DFT results

[GGA-PBEsol] MnP-type PtGe (Pnma): mean atomic volume = 16 Å3/atom; vs measured: volume 16.14 Å³/atom (diffraction)
[MACE-MPA-0 (machine-learned potential)] rhombohedral ordered CaZr0.5Hf0.5O3 (R3m): mean atomic volume = 14 Å3/atom
[GGA-PBEsol] monoclinic ordered Sn0.5Si0.5O2 (P21/c): mean atomic volume = 10 Å3/atom
[GGA-PBEsol] ThCr2Si2-type BaRh2As2: mean atomic volume = 21 Å3/atom
[GGA-PBE] monoclinic ordered AgInSe1.5S0.5 (C2): mean atomic volume = 28 Å3/atom
[LDA] zinc-blende CdSe (F-43m): mean atomic volume = 28 Å3/atom; vs measured: CdSe (P63mc): volume 28.05 Å³/atom (diffraction)
[GGA-PBE] rhombohedral ScGaO3 (R3c): mean atomic volume = 11 Å3/atom
[MEAM (force field)] Pd (Fm-3m): mean atomic volume = 15 Å3/atom; vs measured: volume 14.71 Å³/atom (diffraction)
[GGA-PBE] rhombohedral Na2MgMn3O8 (R-3m): mean atomic volume = 11 Å3/atom
[vdW-DF] tetragonal Pb2TiSnO6 (I4mm): mean atomic volume = 16 Å3/atom
[SevenNet-l3i5 (machine-learned potential)] monoclinic Ba3PbS2O10 (Cm): mean atomic volume = 18 Å3/atom
[GGA-PBE] Al5PAs4 (R3m): mean atomic volume = 23 Å3/atom
[MEAM (force field)] tetragonal MnCoNi6 (P4/mmm): mean atomic volume = 11 Å3/atom
[GGA-PBEsol] Al2NP (P3m1): mean atomic volume = 15 Å3/atom
[GGA-PBEsol] Au3MgZn2 (P-3m1): mean atomic volume = 16 Å3/atom
[PBE+D3(BJ)] monoclinic InS (C2/m): mean atomic volume = 23 Å3/atom; vs measured: InS (Pnnm): volume 23.29 Å³/atom (diffraction)
[GGA-PBE] monoclinic Al6Ga2P7N (Cm): mean atomic volume = 19 Å3/atom
[r²SCAN] monoclinic ordered Al0.5In0.5BN2 (Cm): mean atomic volume = 10 Å3/atom
[GGA-PBE] monoclinic In2Ga3AlP6 (Pm): mean atomic volume = 23 Å3/atom
[GGA-PBEsol] wurtzite GaAs: mean atomic volume = 23 Å3/atom; vs measured: GaAs (F-43m): volume 22.59 Å³/atom (diffraction)
[r²SCAN] cubic Sn3N4 (I-43d): mean atomic volume = 15 Å3/atom
[PET-OMAD-S (machine-learned potential)] Ga2PSb (P3m1): mean atomic volume = 24 Å3/atom
[GGA-PBE] orthorhombic Cu5PdP2As2 (Fmm2): mean atomic volume = 17 Å3/atom
[r²SCAN] orthorhombic perovskite BaPbO3: mean atomic volume = 16 Å3/atom; vs measured: volume 15.44 Å³/atom (diffraction)